GeSe2 (I-42d)
functional: HSE06
theoretical Eg: 2.49 eV
lab value: GeSe2 (amorphous): optical gap = 2.18 eV (298 K, Tauc gap)

Ti₂SnBa₃O₉ (P4/mmm)
functional: optB88-vdW
CBM effective mass: 0.67 m_e

PdCoSi₂ (Pmc2₁)
functional: PET-OMat-S (machine-learned potential)
remark: without LO-TO splitting
highest Γ-point phonon frequency: 405 cm^-1

Ti (P6/mmm)
functional: EAM (force field)
shear modulus (VRH average): 32.28 GPa
polycrystalline Young's modulus (Hill): 87.98 GPa
C11: 178.7 GPa
C12: 100.5 GPa
C13: 47.24 GPa
C33: 214.7 GPa
lab value: shear modulus = 60 GPa (polycrystal, resonant ultrasound), Young's modulus = 152 GPa (polycrystal, resonant ultrasound), C11 = 178.9 GPa (300 K, measured polycrystal stiffness), C12 = 90.2 GPa (300 K, measured polycrystal stiffness), C13 = 60.8 GPa (300 K, measured polycrystal stiffness), C33 = 228.4 GPa (300 K, measured polycrystal stiffness)

HgZnSeTe (Pmm2), +3% isotropic strain within the (001) plane
functional: PBE
elastic strain energy: 7.657 meV atom⁻¹
mean in-plane normal stress in the tension-positive convention: 1.359 GPa

TiZrZn₂O₆ (C2/m), +2% isotropic strain within the (001) plane
functional: PBEsol
CBM effective mass: 1.16 m_e

PtPdSi2 (P21/m), -1.5% uniaxial strain along [100], other dimensions held
functional: PBEsol
DOS within ~0.2 eV of EF: 0.234 states/eV per atom
elastic strain energy: 3.476 meV atom⁻¹
σ (uniaxial, tension positive): -4.569 GPa

ReWS₃Se (P3m1)
functional: PBE+D3(BJ)
lattice constant a: 3.215 Å
c: 12.03 Å
ρ_calc: 8.405 g/cm^3
⟨dNN⟩: 2.420 Å

1T-HfTe₂
functional: rev-vdW-DF2
DOS within ~0.2 eV of EF: 0.286 states/eV per atom
mean Fermi speed: 4.593 10⁵ m/s

MgEuGe (Pnma)
functional: PBE+U
atomic volume: 25.4 A^3/atom

Zr₂Sr₂SSe₅ (Amm2)
functional: PBE
atomic volume: 27.9 A^3/atom

Sc₂Ge₂Te₅ (P3̄m1)
functional: rev-vdW-DF2
lattice constant a: 4.169 Å
c: 17.06 Å
ρ_calc: 5.645 g/cm^3
⟨dNN⟩: 2.916 Å
shortest Te–neighbor distance in the first coordination shell: 2.843 Å
longest Te–X distance (X = first-shell neighbor): 3.065 Å

Al₄PAs₂Sb (Pmm2), lattice fixed to that of Ga₄PAs₂Sb
functional: PBEsol
remark: without LO-TO splitting
highest Γ-point phonon frequency: 414 cm^-1

post-perovskite IrCaO₃, +1% isotropic strain within the (001) plane
functional: LDA
DOS within ~0.2 eV of EF: 0.738 states/eV per atom
largest atomic spin magnetic moment: 0.001 μB

AlScLa₂O₆ (I4/m)
functional: PBEsol
E_form: -3.52 eV per atom

Sn₄SSe₇ (P3m1)
functional: PET-OMat-S (machine-learned potential)
remark: doubtful: it includes the strain energy of another functional's geometry
E_form: -0.10 eV per atom